Compound, Space group, System, Method, Remark, Result, measured
HfNbN2, P-6m2, at 10 GPa, GGA-PBE, -, volume 11 Å³/atom, -
Cs5Sr2As3, I4/mmm, +0.75% biaxial strain in the (100) plane, PET-MAD-S 1.6 (machine-learned potential), -, "energy relative to the unstrained cell 0.508 meV/atom; mean in-plane stress, positive in tension 0.247 GPa", -
TiGePTe2, -, "2D sheet, -1% biaxial strain in its plane", PBEsol+SOC, doubtful, work function 4.9 eV, -
HfGeSiO6, P2, -, GGA-PBE, -, formation energy -2.6 eV/atom, -
HfCrFe2, P4/mmm, "-3.6% uniaxial strain along [001], other dimensions held", GGA-PBE, -, calculated band gap 0.0 eV, -
SnSi3O8, P2/m, -, revPBE, -, volume 9 Å³/atom, -
h-BN, P63/mmc, "-1.5% biaxial strain in the (0001) plane, other dimensions held", LDA, -, "energy relative to the unstrained cell 14.44 meV/atom; mean in-plane stress, positive in tension -18.24 GPa", -
alpha-cristobalite SiO2, -, -, LDA, -, lowest optical phonon at the zone centre (negative if imaginary) 45.80 cm⁻¹; mean electronic relative permittivity 2.315; long-wavelength refractive index (mean over directions) 1.521; birefringence (extraordinary less ordinary index) -0.005, "electronic permittivity = 2.21 (in the basal plane), refractive index = 1.484 (low-cristobalite, at 589 nm, 298 K, synthetic, mean index, white light, immersion), size of the birefringence = 0.003 (α-cristobalite, at 589 nm, approximate value)"
In2GaAlO6, Cm, +3.38% shear strain between [100] and [010], GGA-PBEsol, doubtful: the differences between the cells may be largely numerical noise or rounding, hole mass (harmonic mean over directions) 6.707 m_e, -
Li2PdO2, Immm, -, rSCAN, -, calculated band gap 1.5 eV, -
Na2WO4, Fd-3m, "-4.5% uniaxial strain along [111], other dimensions held", GGA-PBEsol, -, electron effective mass 0.52 m_e, -
Ga4AlBi5, I-4, on the lattice of Ga4AlSb5, GGA-PBEsol, -, mean distance to the nearest neighbour 2.649 Å; mean distance from the Bi site to its 4 nearest neighbours 2.652 Å, -
GaAl3O6, R-3, R-3 order with 12% unlike pairs, GGA-PBE, doubtful: it includes the strain energy of another functional's geometry, energy relative to the R3 order 1.529 meV/atom, -
V2WTiO8, Pm, -, GGA-PBEsol, -, density 6.187 g/cm³; mean distance to the nearest neighbour 1.909 Å; lattice constant a 4.635 Å; lattice constant b 2.878 Å; lattice constant c 9.287 Å; β of the conventional cell 90.95 °, -
Fe2CoPt, P-6m2, -, GGA-PBE, -, density of states within about 0.2 eV of the Fermi level 1.145 states/eV per atom; mean Fermi velocity 2.502 10⁵ m/s; spin polarisation near the Fermi level -63.67 %; largest spin moment on one atom 2.672 μB, -
tetragonal BaTiO3, -, +0.5% biaxial strain in the (100) plane, PBE0, -, calculated band gap 4.1 eV, "unstrained BaTiO3 (tetragonal, P4mm): band gap = 3.2 eV (approximate)"